Computed values

FeB3O6 (space group R-3c)
functional: r²SCAN+U
V/N: 11.0 A^3/atom

Li2Tl (space group Cmcm)
functional: DFT (PBE)
total magnetic moment per atom: 0.00 μ_B/atom

ThCoB4 (space group P4/mmm, No. 123)
functional: r²SCAN, from the Fermi surface
average plasma frequency ωp: 4.04 eV

antimony pentoxide (space group Cc, No. 9)
functional: r2SCAN meta-GGA
V/N: 16.4 A^3/atom
expt.: Sb2O5 (C2/c): volume = 11.37 Å³/atom (diffraction)